Crystal & Space group & System & Functional & Remark & Result & experiment \\
\hline
CsRb2BiF6 & R3 & - & hybrid DFT (HSE06) & - & cell volume per atom 24.2 Å³ per atom & - \\
SrHfIrAl & No. 216 & - & HSE03 & - & theoretical electronic band gap 1.06 eV & - \\
Zr2GaN & No. 12 & - & DFT (PBEsol) & - & cell volume per atom 15.7 Å³ per atom & - \\
iron orthotantalate (FeTaO4) & No. 22 & - & DFT (PBEsol) & - & net magnetization 0.00 μB/atom & - \\
InBiO4 & P2/c & +3% biaxial strain in the (001) plane & hybrid DFT (HSE06) & - & theoretical Eg^dir 1.115 eV; E_strain 16.16 meV atom⁻¹; average in-plane stress (σxx + σyy)/2 (tensile > 0) 6.351 GPa & - \\
BiSb3Te4I4 & P3m1 & - & DFT (LDA) & - & cell volume per atom 34.9 Å³ per atom & - \\
platinum (Pt) & - & - & DFT (r2SCAN) & - & density of states N(E) averaged over approximately EF ± 0.2 eV 1.771 states/eV per atom; mean Fermi velocity ⟨vF⟩ 4.319 10⁵ m/s; intraband plasma frequency ωp (isotropic average) 8.847 eV; directionally averaged resistivity–mean free path product 3.604 10⁻¹⁶ Ω m² & plasma energy = 5.15 eV (Drude fit by eye to infrared optical constants) \\
HfMoS3Te & No. 156 & (0001) plane strained biaxially by +1.6%, remaining dimensions unchanged & rVV10 & - & density of states N(E) averaged over approximately EF ± 0.2 eV 0.374 states/eV per atom; E_strain 6.797 meV atom⁻¹; average in-plane stress (σxx + σyy)/2 (tensile > 0) 2.955 GPa & - \\
Ti3Ir2In3 & No. 189 & - & DFT (PBEsol) & - & cell volume per atom 17.3 Å³ per atom & - \\
Y2CuAl & No. 225 & - & DFT (r2SCAN) & - & minimum optical phonon frequency ω_min at the Γ point (imaginary modes negative) 62.85 1/cm & - \\
TaN & P-62m & - & WC & - & density of states N(E) averaged over approximately EF ± 0.2 eV 0.100 states/eV per atom & - \\
CuZnAs & No. 63 & - & DFT (LDA) & - & cell volume per atom 15.3 Å³ per atom & - \\
BaCa2F6 & No. 71 & lattice parameters set to BaPb2F6 values & r²SCAN+rVV10 & - & theoretical Eg^dir 6.815 eV & - \\
MgZn2As2 & P-3m1 & - & HLE17 & - & effective mass of electrons 0.19 m_0 & - \\
Cu2ZnSiSSe3 & No. 8 & (001) plane strained biaxially by +1.6%, remaining dimensions unchanged & PET-OMat-S+D3(BJ) (machine-learned potential) & without LO-TO splitting & highest optical phonon frequency at Γ 436 1/cm & - \\
VRuBi & No. 216 & - & DFT (r2SCAN) & doubtful & average high-frequency dielectric constant 29.46; average κL at 300 K 6.589 W/mK; lattice thermal conductivity (κxx + κyy + κzz)/3 at 300 K with one isotope per element 6.612 W/mK; n_avg (long-wavelength limit, mean over directions) 5.428 & - \\